Calculated properties

Within MACE-MPA-0 (machine-learned potential), CoPd₂ in I4/mmm is found to have a minimum optical phonon frequency ω_min at the Γ point (imaginary modes negative) of 113.1 cm^-1.
A (100) slab of BaLaSi₂ in Cmcm (4.6 Å thick film) was studied in r2SCAN+rVV10 (remark: doubtful), where its DOS near EF (about ±0.2 eV) equals 0.786 states/eV per atom.
Substitutional Te on the Cl site (TeCl) in Cs₂HfF₄Cl₂ in C2/m (substituted fraction x = 1/8) was studied in r2SCAN+D3(BJ)-ATM (remark: doubtful: it relaxed to a cell whose proportions differ from the given one's by over 8%), where its M_tot per cell equals 1 μB and its maximum site-projected spin moment equals 0.602 μB.
A neutral Zn antisite on the Co site (ZnCo) in ZrCoZn₄ in Pmma (24 atoms per supercell) was studied in HSE06, where its DOS near EF (about ±0.4 eV) equals 0.354 states/eV per atom.
Within r2SCAN, CaPdP in Amm2 is found to have a volume per atom of 20 Å3/atom.
Zr₂AsN in P4/mmm was studied in PBEsol, where its DOS near EF (about ±0.2 eV) equals 0.425 states/eV per atom, its avg. Fermi velocity vF equals 7.478 10⁵ m/s, its Voigt–Reuss–Hill shear modulus equals 90.08 GPa, its Young's modulus E in the Hill approximation equals 228.9 GPa, its elastic stiffness coefficient c11 equals 280.9 GPa and its elastic stiffness coefficient c12 equals 157.9 GPa.
Within PBEsol, a (100) slab of RhAsP in P2₁/c (10.9 Å thick film) is found to have a specific surface energy of 1.2 J m⁻².
Within MACE-MPA-0 (machine-learned potential), Au₂Bi₃ in P6₃/mmc is found to have a minimum optical phonon frequency ω_min at the Γ point (imaginary modes negative) of 20.99 cm^-1.
Within r2SCAN, a neutral Co monovacancy (VCo) (12-fold site) in Zr₄Co₇Ge₃Si₃ in R3m (34 atoms per supercell) is found to have a mean outward NN displacement Δr around the defect of -0.018 Å and a max. displacement of host atoms of 0.080 Å.
A (110) slab of In₂GeS in I-42d (4.2 Å thick film) was studied in WC (remark: doubtful: it includes the strain energy of another functional's geometry), where its specific surface energy equals 0.4 J m⁻².
Substitutional As on the S site (AsS) (next to 3 Cd and 1 Mg) in MgCdSSe in Pm (substituted fraction x = 1/8) was studied in LDA (remark: doubtful: it includes the strain energy of another functional's geometry), where its substitution energy E_sub equals 2.7 eV.
η-AuSn₄ in Ccce was studied in vdW-DF, where its volume per atom equals 29 Å3/atom. In the lab, AuSn4 (Aea2) shows a volume of 24.84 Å³/atom (diffraction).
Within BLYP, a (001) slab of ordered In₀.₅Al₀.₅Se in C2/c (9.8 Å thick film) is found to have an ionisation energy of 4.6 eV.
Within TM, SrCaNi4F12 in C2/m is found to have a net spin moment of 0.4 μ_B/atom.
wolframite-type gallium niobate was studied in HSE06, where its calculated bandgap equals 4.7 eV.
Within PBEsol, TaIr₄Al₅ in P4/mmm is found to have a bulk modulus B of 222 GPa.
Within PBEsol, RbTlCdSe2 in C2/m is found to have a volume per atom of 33 Å3/atom.
Within PBEsol, a (11-20) slab of Ru₃RhPt₂ in P3m1 (6.8 Å thick film) is found to have a DOS near EF (about ±0.2 eV) of 1.438 states/eV per atom.
Ru₂ZnAl₃ in P4/mmm was studied in rMS-RPBEl, where its DOS near EF (about ±0.4 eV) equals 0.282 states/eV per atom.
A (10-11) slab of PtAg in R-3m (9.6 Å thick film) was studied in HSEsol, where its DOS near EF (about ±0.2 eV) equals 0.511 states/eV per atom.
Within HSE06, substitutional C on the N site (CN) in Fe₂CoCuN in P4/mmm (substituted fraction x = 1/8) is found to have a M_tot per cell of 56.69 μB and a maximum site-projected spin moment of 2.719 μB.
Within HSEsol, a (110) slab of HfZr₄C₄N in I4/mmm (7.0 Å thick film) (remark: doubtful: it includes the strain energy of another functional's geometry) is found to have a specific surface energy of 1.9 J m⁻².
A (0001) slab of IrAl₃ in P6₃/mmc (11.6 Å thick film) was studied in PBEsol, where its calculated bandgap equals 0.0 eV.
A (110) slab of Sc₅Ru₄Au in P4/mmm (9.1 Å thick film) was studied in r2SCAN, where its average nearest-neighbor distance equals 2.702 Å, its separation of the film's two opposite outermost atomic planes equals 7.027 Å and its minimum nearest-neighbour distance equals 2.612 Å.